First-principles data

## Li₂TaNbO₆ [R3, rhombohedral]
PW91 results
computed band gap: 3.36 eV

## Mg₃P₂(111) [Pn3̄m, cubic], film 13.9 angstroms in thickness
GLLB-SC results
computed band gap: 2.87 eV
measured: bulk Mg3P2 (Ia-3): band gap 1.6 eV (approximate value)

## wurtzite BeO(101̄0) [P6₃mc, hexagonal], film 7.0 angstroms in thickness
GGA-PBE results
computed band gap: 5.59 eV
measured: bulk BeO (wurtzite, P63mc): band gap 10.6 eV

## SnGe₂Se₃ [Cm, monoclinic]
GLLB-SC results
computed band gap: 0.42 eV

## CuAuSn(001) [I4/mmm, tetragonal], film 19.4 angstroms in thickness
DFT-LDA results
computed band gap: 0.00 eV

## Sn4Se5S3 [Cm], sheet, 1 layer
HSE06@PBE results
computed band gap: 1.54 eV

## Ta₄Mo₂SiCN₄ [Imm2, orthorhombic]
WC results
computed band gap: 0.00 eV

## ordered K₀.₈Na₀.₂Cl(001) [I4/m, tetragonal], film 6.1 angstroms in thickness
GGA-PBEsol results
computed band gap: 4.98 eV